{"formula": "VO", "sg": "P63/mmc", "xc": "HSE", "largest atomic moment [μB]": 2.15, "magnetisation [T]": 1.17}
{"formula": "tetragonal Nb₅Ge₃", "xc": "r²SCAN", "remark": "the crystal is unstable", "energy given off on taking up H2 [eV per molecule]": 1.07}
{"formula": "NaRaP", "sg": "Pnma, #62", "xc": "r²SCAN", "formation energy [eV/atom]": -0.87}
{"formula": "monoclinic GaTe", "sg": "C2/m, #12", "xc": "r²SCAN", "bulk modulus [GPa]": 16, "measured": "bulk modulus 30 GPa (lattice constants under pressure)"}